Computed values

When Sc4TiN4 [I4/m] is calculated with DFT-r2SCAN, the volume is 12.3 Å³ per atom.

We ran DFT-r2SCAN on Ge2La6MnS14 [P3, No. 143] and found that its volume is 23.8 Å³ per atom.

When Br12CaPb5 [C2/m, No. 12] is calculated with r2SCAN+rVV10, the volume is 34.6 Å³ per atom.

When Ag2BaGeSSe3 [P1, No. 1] is calculated with r2SCAN+rVV10, the volume is 25.6 Å³ per atom.

As measured, AgAlSe2 (I-42d) has a volume of 23.83 Å³/atom (diffraction). When AgAlSe2 (silver aluminium diselenide) [P-4m2, No. 115] is calculated with r2SCAN+rVV10, the volume is 24.2 Å³ per atom.

We ran DFT-r2SCAN on AgAsPtS2 [Cmc21, No. 36] and found that its volume is 19.4 Å³ per atom.

We ran r2SCAN+rVV10 on CaAl2Si2-type BaCd2As2 [P-3m1] and found that its volume is 27.2 Å³ per atom.

In experiments on Na2Pt(OH)6 (P-3), the volume is 9.33 Å³/atom (diffraction). We ran r2SCAN+rVV10 on Na2Pt(OH)6 (disodium hexahydroxoplatinate) [P-3, No. 147] and found that its volume is 8.7 Å³ per atom.

As measured, WSe2 (P63/mmc) has a volume of 20.26 Å³/atom (diffraction). When 3R-tungsten(IV) selenide is calculated with r2SCAN+rVV10, the volume is 20.7 Å³ per atom.

Measurements on ZnAl2Se4 (I-4) find a volume of 23.58 Å³/atom (diffraction). When ZnAl2Se4 [I-4] is calculated with DFT-r2SCAN, the volume is 24.2 Å³ per atom.

We ran DFT-r2SCAN on Ba2ZnTeO6 [Fm-3m] and found that its volume is 13.5 Å³ per atom.

When BaCoN3 [C2/m, No. 12] is calculated with DFT-r2SCAN, the volume is 18.8 Å³ per atom.

When GeSSe [Pmm2, No. 25] is calculated with r2SCAN+rVV10, the volume is 24.3 Å³ per atom.

We ran r2SCAN+rVV10 on AuCeSe2SrTe [C2/m, No. 12] and found that its volume is 28.9 Å³ per atom.

We ran r2SCAN+rVV10 on Ba2GeP2 [P21/c, No. 14] and found that its volume is 29.4 Å³ per atom.

In the lab, CsGaHP3O10 (C2) shows a volume of 14.22 Å³/atom (295 K, diffraction). When CsGaHP3O10 [C2] is calculated with DFT-r2SCAN, the volume is 14.3 Å³ per atom.

We ran DFT-r2SCAN on SrS3 [P-421m] and found that its volume is 22.6 Å³ per atom.

In the lab, GeS3Sn (P21/c) shows a volume of 24.47 Å³/atom (diffraction). We ran r2SCAN+rVV10 on GeS3Sn [P21/c, No. 14] and found that its volume is 24.5 Å³ per atom.

We ran DFT-r2SCAN on Al2C2Sr [P-3m1, No. 164] and found that its volume is 14.1 Å³ per atom.

When SrTcO3 [Pnma] is calculated with DFT-r2SCAN, the volume is 12.4 Å³ per atom.

When MoO11P3Si (R-3c) is measured, the volume is 12.78 Å³/atom (diffraction). We ran r2SCAN+U on MoO11P3Si [R-3c, No. 167] and found that its volume is 13.0 Å³ per atom.

We ran DFT-r2SCAN on LiSbF4 [P213] and found that its volume is 13.4 Å³ per atom.

We ran DFT-r2SCAN on Bi2CaO5 [Cmcm, No. 63] and found that its volume is 17.0 Å³ per atom.

We ran r2SCAN+rVV10 on K3AcBi2S6 [C2/m] and found that its volume is 28.1 Å³ per atom.

When CrIn3O6 [R-3, No. 148] is calculated with r2SCAN+U, the volume is 12.2 Å³ per atom.

When B (R-3m) is measured, the volume is 7.32 Å³/atom (diffraction). We ran DFT-r2SCAN on alpha-B [R-3m] and found that its volume is 7.2 Å³ per atom.

We ran r2SCAN+U on F4MnTl [C2/c, No. 15] and found that its volume is 15.1 Å³ per atom.

We ran r2SCAN+rVV10 on NbO10V3 [P-4m2, No. 115] and found that its volume is 12.8 Å³ per atom.

In experiments on PrCrO3 (Pm-3m), the volume is 11.77 Å³/atom (diffraction). We ran r2SCAN+U on PrCrO3 (praseodymium orthochromite) [Pnma, No. 62] and found that its volume is 11.7 Å³ per atom.

When BiLuO3 [R3c, No. 161] is calculated with DFT-r2SCAN, the volume is 15.2 Å³ per atom.

When tavorite-type lithium iron sulfate fluoride is calculated with r2SCAN+U, the volume is 11.4 Å³ per atom.

When Cl3La4NS3 [P63mc, No. 186] is calculated with DFT-r2SCAN, the volume is 24.8 Å³ per atom.